orthorhombic Ba3AgGaTe5 [Pnma, no. 62] | r²SCAN+rVV10 | calculated band gap E_g 1.43 eV
MgHfH4 [R-3m] | DFT-PBEsol | D_calc 6.71 g/cm^3 | E_hull (compound itself excluded from the hull) -17 meV/atom | Fermi-level density of states 0.12 per eV per atom
orthorhombic As2TeS2 [Pnn2, no. 34] | DFT (r2SCAN) | D_calc 4.01 g/cm^3 | E_hull (compound itself excluded from the hull) 25 meV/atom | E_coh per atom 2.89 eV per atom
delta-gallium selenide | r²SCAN+rVV10 | shear modulus G 20 GPa | Young's modulus 49 GPa
InSi2P [Cmcm] | r²SCAN+rVV10 | D_calc 3.71 g/cm^3 | E_coh per atom 4.05 eV per atom
ZnBeGe2N4 [I-4] | DFT (r2SCAN) | static k value 9.7
cubic BC [Fm-3m, no. 225] | r²SCAN, from the Fermi surface | ⟨ω_p⟩ 13.56 eV
cubic Ni3CoO4 [Pm-3m, no. 221] | r²SCAN+U | D_calc 6.68 g/cm^3 | E_hull (compound itself excluded from the hull) 7 meV/atom
tetragonal MnFe5Si2 [P4/mmm, no. 123] | DFT (r2SCAN) | D_calc 7.27 g/cm^3 | E_hull (compound itself excluded from the hull) 70 meV/atom | E_coh per atom 4.66 eV per atom | Fermi-level density of states 0.57 per eV per atom
HfTaNi [P4/mbm] | DFT (r2SCAN) | ΔE_f -0.26 eV per atom
orthorhombic magnesium silicon nitride | r²SCAN+rVV10 | bulk modulus 188 GPa; vs experimental value: bulk modulus = 184 GPa (powder)
monoclinic Ba2SrMgTe2S3 (1 0 -1) [P21/m, no. 11] | r²SCAN+rVV10 | specific surface energy 0.41 J/m^2